We ran PBE on GeSiO4 (P21) (biaxial ε∥ = -3.6%, (100) plane) and found that its theoretical smallest direct gap is 3.889 eV.

When PbZnSTe (P4/mmm) is calculated with r2SCAN, the density of states within about 0.2 eV of the Fermi level is 0.283 states/eV per atom and the mean Fermi velocity is 5.673 10⁵ m/s.

We ran PBE on Hf3SnO8 (Amm2) (ε_[001] = +1.5%, uniaxial) and found that its longest distance from Sn to its first shell of neighbours is 2.079 Å and its mean transverse strain is -0.158 %.

We ran PBE on L12 Pt3Sn (Pm-3m) (-2.25% biaxial strain in the (110) plane) and found that its volume is 16.7 Å³ per atom. Measurements on unstrained Pt3Sn (Pm-3m) find a volume of 16.00 Å³/atom (diffraction).

When Pb5S2Se3 (C2/m) is calculated with MACE-MPA-0 (machine-learned potential), the volume is 29.0 Å³ per atom.

When PdAuSn8 (C222) (-1.5% biaxial strain in the (001) plane) is calculated with r2SCAN, the density of states within about 0.2 eV of the Fermi level is 0.352 states/eV per atom and the mean in-plane stress, positive in tension is -1.973 GPa.

When Li2TaPO6 (R-3) is calculated with SevenNet-0 (machine-learned potential), the volume is 9.1 Å³ per atom.

When W2MoN3 (P-6m2) (biaxial ε∥ = +2%, (0001) plane) is calculated with r2SCAN, the density of states within about 0.2 eV of the Fermi level is 0.561 states/eV per atom, the energy relative to the unstrained cell is 16.90 meV/atom and the mean in-plane stress, positive in tension is 12.46 GPa.

We ran r2SCAN+rVV10 on TaTi3Si4 (Pm) and found that its density of states within about 0.2 eV of the Fermi level is 0.455 states/eV per atom.

When NaRhO2 (R-3m) (with the lattice vectors of AgRhO2) is calculated with PBE (remark: doubtful: so small a gap may close between the k-points), the theoretical band gap is 0.04 eV. When unstrained NaRhO2 (R-3m) is measured, the band gap is 1.8 eV (298 K, UV-vis diffuse reflectance).

When TiPtSi (Pnma) (+3% biaxial strain parallel to (001), zero out-of-plane strain) is calculated with PBEsol, the energy relative to the unstrained cell is 33.56 meV/atom and the mean in-plane stress, positive in tension is 11.70 GPa.

We ran HSE06@PBE on Ruddlesden-Popper Sr2ZrO4 (ε_[001] = -1.6%, uniaxial) and found that its theoretical band gap is 5.03 eV.

When ZrSi2O6 (C2/c) is calculated with PBE, the volume is 13.3 Å³ per atom.

When SnGeSi5C5 (Cm) is calculated with PBEsol, the volume is 16.8 Å³ per atom.

When cubic SrNbO3 (biaxial ε∥ = -2.25%, (001) plane) is calculated with PBE, the volume is 12.9 Å³ per atom. In experiments on unstrained SrNbO3 (Pnma), the volume is 13.07 Å³/atom (diffraction).

We ran GW (G0W0 from PBE) on KNa2Cl3 (Immm) and found that its theoretical band gap is 7.85 eV.

We ran r2SCAN on InGa5P3As3 (Cm) (biaxial ε∥ = -2.25%, (001) plane) and found that its mean electron effective mass is 0.14 electron masses.

We ran SevenNet-0 (machine-learned potential) on InAlAsSb (P3m1) (biaxial ε∥ = +1.5%, (10-10) plane) (remark: without LO-TO splitting) and found that its highest zone-center phonon frequency is 291 cm⁻¹.

When LaZrNO2 (Pmma) (P = 10 GPa) is calculated with r2SCAN, the lattice constant a is 5.888 Å, the lattice constant b is 3.920 Å, the lattice constant c is 5.934 Å, the density is 6.696 g/cm³, the mean distance to the nearest neighbour is 2.126 Å and the shortest distance from La to its first shell of neighbours is 2.407 Å.

We ran r2SCAN on Ca2RuO4 (Cmce) (-2% biaxial strain in the (001) plane) and found that its longest distance from O to its first shell of neighbours is 2.227 Å and its strain normal to the (001) plane is 2.454 %.

We ran BLYP on PtFe (Pm-3m) (with the lattice vectors of MnFe) and found that its net magnetic moment is 1.56 μB per atom. Experiment gives unstrained PtFe (L1_0, P4/mmm) a saturation moment per atom of 1.7 μB (approximate value, magnetometry).

We ran PBEsol on Hf4CoIr3Sb4 (P-43m) (+3% strain along [111], no Poisson relaxation) and found that its theoretical band gap is 1.08 eV.

When a sheet of Pt3GeSe4 is calculated with HSE06@PBE (remark: doubtful: the step to a band edge, which was taken from another method's bands, may not hold here), the theoretical smallest direct gap is 0.859 eV.

We ran vdW-DF-cx on beta-NaFeO2-type MgSiN2 and found that its formation energy is -1.46 eV per atom.

When BaSrZr2O6 (P4/mmm) is calculated with PBEsol, the theoretical smallest direct gap is 3.448 eV.

We ran GLLB-SC on YAl2N3 (Cmc21) (ε_[010] = -1%, uniaxial) and found that its theoretical smallest direct gap is 4.702 eV.

We ran PBEsol on In2GaAlN4 (Pm) (+2% strain along [001], no Poisson relaxation) and found that its mean distance to the nearest neighbour is 1.976 Å, its shortest distance from Ga to its first shell of neighbours is 1.929 Å and its longest distance from Ga to its first shell of neighbours is 2.075 Å.

We ran SevenNet-0 (machine-learned potential) on Cd2HfSnO6 (R3) and found that its shear modulus (Hill average) is 67.33 GPa, its Young's modulus (Hill average) is 176.2 GPa, its elastic constant C11 is 271.3 GPa, its elastic constant C12 is 132.6 GPa, its elastic constant C13 is 104.5 GPa and its elastic constant C33 is 187.7 GPa.

When Hf3Nb3Al2C4 (P3m1) (P = 6 GPa) is calculated with PBEsol, the theoretical band gap is 0.00 eV.

We ran MS2 on ZrWMo4N6 (P3m1) (P = 8 GPa) and found that its density of states within about 0.4 eV of the Fermi level is 0.393 states/eV per atom.

When Si-XII is calculated with MACE-MPA-0 (machine-learned potential) (remark: doubtful: this method may have relaxed the cell to another structure than the given one), the volume is 18.4 Å³ per atom. When Si (Fd-3m) is measured, the volume is 20.02 Å³/atom (300 K, diffraction).

When 2H-SnS2 is calculated with r2SCAN+D3(BJ), the volume is 22.9 Å³ per atom.